Computed values

Q: What does r2SCAN+D3(BJ) give for Kr [P63/mmc]?
A: The calculated lowest direct bandgap is 8.045 eV.
Experimentally, Kr (Fm-3m) has a band gap of 11.6 eV (exciton series limit in absorption and reflection).

Task: estimate the DFT (LDA) result for RhCo3Ni2Pt6 [I4/mmm].
Answer: DOS near E$_F$ (about ±0.4 eV) 1.425 states/eV per atom, spin polarisation of the electronic states near the Fermi level -33.37 % and maximum site-projected spin moment 1.739 μ_B